DFT results

Within PBEsol, Rb$_{5}$LiO$_{6}$ in Imm2, #44 is found to have a calculated VBM–CBM gap of 2.0 eV. In the lab, SrCl2 (Fm-3m) shows a band gap of 7.5 eV (Cl K and L2). Within HSE06, SrCl$_{2}$ in Pnma, #62 is found to have a calculated VBM–CBM gap of 6.7 eV. Within PBEsol, Heusler HfCu2Al in Fm-3m is found to have a calculated VBM–CBM gap of 0.0 eV. Within PBEsol+SOC, RuCoAl in Cmcm, #63 (-1.6% biaxial strain in the (001) plane) is found to have a calculated VBM–CBM gap of 0.0 eV. Within PBE0, BeZnS$_{2}$ in P-4m2, #115 (-3% biaxial strain in the (001) plane) is found to have a calculated VBM–CBM gap of 4.5 eV. Ag$_{5}$Pb in R32, #155 was studied in HSE06, where its calculated VBM–CBM gap equals 0.0 eV. Within HSE06, YTa2Si2C in P4/mmm is found to have a calculated VBM–CBM gap of 0.0 eV. Mg$_{3}$Au$_{2}$Cu in Cmmm, #65 was studied in HSE06, where its calculated VBM–CBM gap equals 0.0 eV. Within rVV10, RbH2I in Pmmn is found to have a calculated VBM–CBM gap of 4.2 eV. Within GW (G0W0 from r2SCAN), GaAl2Bi3 in Imm2 (on the lattice of GaAl2Sb3) is found to have a calculated VBM–CBM gap of 0.5 eV. VRh$_{7}$ in Fm-3m, #225 was studied in OFR2, where its calculated VBM–CBM gap equals 0.0 eV. Within HSE06, YTlSnI$_{6}$ in P312, #149 is found to have a calculated VBM–CBM gap of 3.5 eV. TiSi$_{3}$C$_{4}$ in R3m, #160 (at 16 GPa) was studied in PBEsol+DMFT, where its calculated VBM–CBM gap equals 1.2 eV. Measurements on unstrained CuInS2 (I-42d) find a band gap of 1.56 eV. CuAu-ordered CuInS2 in P-4m2 (+3% biaxial strain in the (110) plane) was studied in HSE06, where its calculated VBM–CBM gap equals 1.1 eV. Within PBEsol+SOC, HfIr$_{2}$Si$_{2}$ in I4/mmm, #139 (on the lattice of HfNi2Si2) is found to have a calculated VBM–CBM gap of 0.0 eV. SrCdZn$_{2}$In in Imm2, #44 was studied in HSEsol, where its calculated VBM–CBM gap equals 0.0 eV. Pb6SiO8 in F-43m (on the lattice of Sn6SiO8) was studied in DD-r2SCANH, where its calculated VBM–CBM gap equals 3.3 eV. ordered BaS$_{0.25}$Se$_{0.75}$ in P4/mmm, #123 (on the lattice of Sr4SSe3) was studied in DD-RSH-CAM, where its calculated VBM–CBM gap equals 3.0 eV. Al$_{2}$BP$_{3}$ in I-4m2, #119 was studied in LDA, where its calculated VBM–CBM gap equals 0.7 eV. In the lab, FeSi2 (β, Cmce) shows a band gap of 0.85 eV (direct, approximate). FeSi$_{2}$ in P4$_{2}$/mnm, #136 was studied in HLE17 (remark: doubtful: the gap is so narrow that the bands may be crossed or inverted), where its calculated VBM–CBM gap equals 0.1 eV. LaSb$_{2}$O$_{4}$I in P4/mmm, #123 was studied in HSE06, where its calculated VBM–CBM gap equals 1.3 eV. Measurements on unstrained AgCl (Fm-3m) find a band gap of 3.2 eV (298 K). B1 AgCl (+0.8% uniaxial strain along [111]) was studied in r²SCAN, where its calculated VBM–CBM gap equals 1.5 eV. ordered Ga$_{0.2}$Al$_{0.8}$N in Imm2, #44 was studied in M06-SX, where its calculated VBM–CBM gap equals 4.7 eV. K$_{2}$Ag$_{2}$ThS$_{4}$ in C2/m, #12 (+1.6% uniaxial strain along [100]) was studied in HSE06, where its calculated VBM–CBM gap equals 2.4 eV. Within HSE06, MgLaAg$_{2}$Ga$_{2}$ in P-3m1, #164 is found to have a calculated VBM–CBM gap of 0.0 eV. Experiment gives Mg3CdTe4 (alloy, F-43m) a band gap of 2.8 eV (film). Within WC, Mg3CdTe4 in P-43m is found to have a calculated VBM–CBM gap of 1.7 eV. Within DD-RSH-CAM, TiAs$_{2}$O$_{6}$F$_{2}$ in P-3m1, #164 is found to have a calculated VBM–CBM gap of 6.6 eV. Within HSE12, Cd7Sn in Fm-3m (on the lattice of Ag7Sn) is found to have a calculated VBM–CBM gap of 0.0 eV. Experimentally, LaNiAl (phase not stated) has a band gap of 0 eV (a metal, no gap). Within WC, LaNiAl in P4/nmm is found to have a calculated VBM–CBM gap of 0.0 eV. ZrGeO4 in Cmmm (+3% biaxial strain in the (001) plane) was studied in HSE06, where its calculated VBM–CBM gap equals 3.0 eV. Within PBEsol+DMFT, FeTe$_{5}$ in C2/m, #12 is found to have a calculated VBM–CBM gap of 0.0 eV. TaTi2N3 in R32 was studied in HSE06, where its calculated VBM–CBM gap equals 0.0 eV.